- D022 TaAl$_3$: PBEsol lattice constant a 3.830 Å, lattice constant c 8.504 Å, density 6.971 g/cm³, mean distance to the nearest neighbour 2.709 Å; vs measured: a = 5.433 Å (D0_22, enlarged cell, a is sqrt2 times conventional), density = 7.02 g/cm³ (given as specific gravity)
- Ge$_2$SnSiO$_8$ (Immm), under biaxial strain of -1.6% in the (010) plane: PBEsol lattice constant a 5.756 Å, lattice constant b 6.297 Å, lattice constant c 6.285 Å, density 6.123 g/cm³, mean distance to the nearest neighbour 1.833 Å, shortest distance from Sn to its first shell of neighbours 1.970 Å
- CuGeO$_2$ (P4/nmm): rev-vdW-DF2 lattice constant a 3.742 Å, lattice constant c 7.669 Å, density 5.202 g/cm³, mean distance to the nearest neighbour 1.968 Å
- VSiC$_2$ (P3m1), NSP calculation: PBE lattice constant a 3.119 Å, lattice constant c 5.278 Å, density 3.849 g/cm³, mean distance to the nearest neighbour 1.914 Å
- W$_3$S$_4$Se$_2$, 2D sheet: PBEsol lattice constant a 3.188 Å, lattice constant b 16.55 Å, mean distance to the nearest neighbour 2.425 Å, height between the outermost atoms 3.304 Å
- SnSi3 (P3m1), at 2 GPa: PBEsol lattice constant a 3.980 Å, lattice constant c 6.619 Å, density 3.711 g/cm³, mean distance to the nearest neighbour 2.399 Å, shortest distance from Sn to its first shell of neighbours 2.505 Å, longest distance from Sn to its first shell of neighbours 2.572 Å
- cubic SrTiO3 (Pm-3m), -3% biaxial strain in the (111) plane: PBEsol lattice constant a 3.846 Å, density 5.363 g/cm³, mean distance to the nearest neighbour 2.073 Å, shortest distance from Sr to its first shell of neighbours 2.672 Å, longest distance from Sr to its first shell of neighbours 2.767 Å, strain normal to the (111) plane 2.104 %; vs measured: unstrained SrTiO3 (Pm-3m): density = 5.13 g/cm³ (synthetic); unstrained SrTiO3 (cubic perovskite, Pm-3m): a = 3.9 Å (ceramic, 298 K, powder XRD)
- ZrSiC2 (Cm): PBE lattice constant a 27.19 Å, lattice constant b 3.248 Å, lattice constant c 5.560 Å, density 4.848 g/cm³, mean distance to the nearest neighbour 1.994 Å, β of the conventional cell 90.18 °
- NbAu$_2$ (P6/mmm), at 3 gigapascals: PBEsol lattice constant a 4.602 Å, lattice constant c 2.712 Å, density 16.25 g/cm³, mean distance to the nearest neighbour 2.675 Å, mean distance from the Nb site to its 14 nearest neighbours 2.944 Å; vs measured: NbAu2 (P6/mmm) at ambient pressure: a = 4.63, c = 2.73 Å (diffraction)
- GaB$_{12}$C$_2$ (R$\bar{3}$m), +2.4% axial strain in the [0001] direction: PBEsol lattice constant a 5.617 Å, lattice constant c 13.08 Å, density 3.114 g/cm³, mean distance to the nearest neighbour 1.699 Å, shortest distance from B to its first shell of neighbours 1.581 Å, longest distance from B to its first shell of neighbours 1.891 Å
- Sb$_4$S$_3$Se$_3$ (Pm), +0.5% axial strain in the [010] direction: r2SCAN+D3(BJ) lattice constant a 11.34 Å, lattice constant b 3.933 Å, lattice constant c 11.70 Å, density 5.222 g/cm³, mean distance to the nearest neighbour 2.572 Å, shortest distance from S to its first shell of neighbours 2.460 Å
- Au3Zn (Pm-3m): PBEsol lattice constant a 4.021 Å, density 16.76 g/cm³, mean distance to the nearest neighbour 2.844 Å
- CdB$_2$ZrO$_6$ (R$\bar{3}$), under biaxial strain of +2% in the (0001) plane: PBE lattice constant a 5.044 Å, lattice constant c 15.59 Å, density 4.659 g/cm³, mean distance to the nearest neighbour 1.565 Å, shortest distance from O to its first shell of neighbours 1.392 Å, longest distance from O to its first shell of neighbours 1.392 Å
- HfZrTiGeO8 (I-4), +1% biaxial strain in the (001) plane: PBE lattice constant a 4.995 Å, lattice constant c 10.49 Å, density 6.577 g/cm³, mean distance to the nearest neighbour 1.891 Å, shortest distance from Hf to its first shell of neighbours 2.133 Å, longest distance from Hf to its first shell of neighbours 2.297 Å
- CdIn2SnO4 (P-3m1): PBE+D3(BJ) lattice constant a 3.280 Å, lattice constant c 14.76 Å, density 6.334 g/cm³, mean distance to the nearest neighbour 2.104 Å
- NaSb (P2$_1$/c): PBE lattice constant a 6.795 Å, lattice constant b 6.408 Å, lattice constant c 12.54 Å, density 3.958 g/cm³, mean distance to the nearest neighbour 3.075 Å, β of the conventional cell 117.2 °; vs measured: a = 6.8, b = 6.34, c = 12.48 Å (experimental cell quoted from Crystal Structures 1, on the paper's own axes), density = 4.03 g/cm³ (X-ray)
- GeSb$_2$Se$_2$Te$_2$ (Imm2): PBEsol lattice constant a 5.802 Å, lattice constant b 5.872 Å, lattice constant c 11.66 Å, density 6.099 g/cm³, mean distance to the nearest neighbour 2.716 Å
- Mn6ZnGeC2 (P4/mmm): LDA lattice constant a 3.722 Å, lattice constant c 7.464 Å, density 7.896 g/cm³, mean distance to the nearest neighbour 2.009 Å, shortest distance from Zn to its first shell of neighbours 2.632 Å, longest distance from Zn to its first shell of neighbours 2.685 Å
- ZrMo$_3$Fe$_3$Si$_6$ (Cmm2): PBE (remark: not the ground state) lattice constant a 5.107 Å, lattice constant b 9.038 Å, lattice constant c 8.128 Å, density 6.330 g/cm³, mean distance to the nearest neighbour 2.512 Å, shortest distance from Fe to its first shell of neighbours 2.466 Å
- TiSiC$_2$ (P6$_3$mc): LDA lattice constant a 3.201 Å, lattice constant c 10.18 Å, density 3.677 g/cm³, mean distance to the nearest neighbour 1.899 Å
- TaNSe (P2$_1$/c), +0.8% axial strain in the [010] direction: r2SCAN lattice constant a 5.489 Å, lattice constant b 5.778 Å, lattice constant c 5.605 Å, density 10.35 g/cm³, mean distance to the nearest neighbour 2.252 Å, shortest distance from Se to its first shell of neighbours 2.627 Å
- BN (P$\bar{6}$m2): rev-vdW-DF2 lattice constant a 2.511 Å, lattice constant c 6.477 Å, density 2.331 g/cm³, mean distance to the nearest neighbour 1.449 Å; vs measured: a = 2.504, c = 6.661 Å (α, hexagonal); BN (phase not stated): density = 2.27 g/cm³ (theoretical density)
- RuNi (R$\bar{3}$m): PBEsol lattice constant a 2.588 Å, lattice constant c 12.45 Å, density 11.02 g/cm³, mean distance to the nearest neighbour 2.557 Å
- Rb$_4$Fe$_3$ZnF$_{12}$ (R$\bar{3}$m): PBE+U lattice constant a 6.124 Å, lattice constant c 29.65 Å
- K2MgCrF6 (I4/mmm), at 10 GPa: PBE lattice constant a 5.503 Å, lattice constant c 8.330 Å, density 3.535 g/cm³, mean distance to the nearest neighbour 2.098 Å, shortest distance from Mg to its first shell of neighbours 1.921 Å, longest distance from Mg to its first shell of neighbours 1.937 Å
- Sn$_2$GeSi (P$\bar{4}$m2), under biaxial strain of -1% in the (001) plane: PBEsol lattice constant a 4.242 Å, lattice constant c 6.098 Å, density 5.118 g/cm³, mean distance to the nearest neighbour 2.604 Å, shortest distance from Sn to its first shell of neighbours 2.596 Å, longest distance from Sn to its first shell of neighbours 2.628 Å
- cubic Rb$_2$Se: r2SCAN lattice constant a 8.052 Å, density 3.179 g/cm³, mean distance to the nearest neighbour 3.487 Å; vs measured: a = 8.01 Å (cubic), density = 3.22 g/cm³ (cubic, 298 K)
- Zn$_6$S$_5$Se (P3m1), under biaxial strain of -3% in the (0001) plane: PBEsol lattice constant a 3.700 Å, lattice constant c 19.12 Å, density 4.628 g/cm³, mean distance to the nearest neighbour 2.298 Å, shortest distance from Se to its first shell of neighbours 2.365 Å, longest distance from Se to its first shell of neighbours 2.421 Å
- Al$_5$Ga$_3$Te$_4$Se$_4$, 2D sheet: PBEsol lattice constant a 7.795 Å, lattice constant b 13.51 Å, mean distance to the nearest neighbour 2.521 Å, height between the outermost atoms 4.987 Å, shortest distance from Al to its first shell of neighbours 2.474 Å, longest distance from Al to its first shell of neighbours 2.629 Å
- In$_2$GaAs$_2$Sb (Imm2): r2SCAN lattice constant a 4.330 Å, lattice constant b 12.91 Å, lattice constant c 6.130 Å, density 5.535 g/cm³, mean distance to the nearest neighbour 2.556 Å
- cubic BaTiO$_3$ (Pm$\bar{3}$m), +3% axial strain in the [111] direction: PBEsol lattice constant a 3.997 Å, density 6.069 g/cm³, mean distance to the nearest neighbour 2.157 Å, shortest distance from O to its first shell of neighbours 1.998 Å, longest distance from O to its first shell of neighbours 1.998 Å, mean transverse strain -0.604 %; vs measured: unstrained BaTiO3 (cubic perovskite, Pm-3m): a = 4.012 Å (cubic phase, stable above 393 K); unstrained BaTiO3 (cubic, Pm-3m): density = 6.02 g/cm³
- NaFeSn2O6 (C2/c), -0.8% biaxial strain in the (001) plane: r2SCAN (remark: not the ground state) lattice constant a 11.42 Å, lattice constant b 8.913 Å, lattice constant c 5.815 Å, density 4.980 g/cm³, mean distance to the nearest neighbour 2.014 Å, shortest distance from Fe to its first shell of neighbours 2.011 Å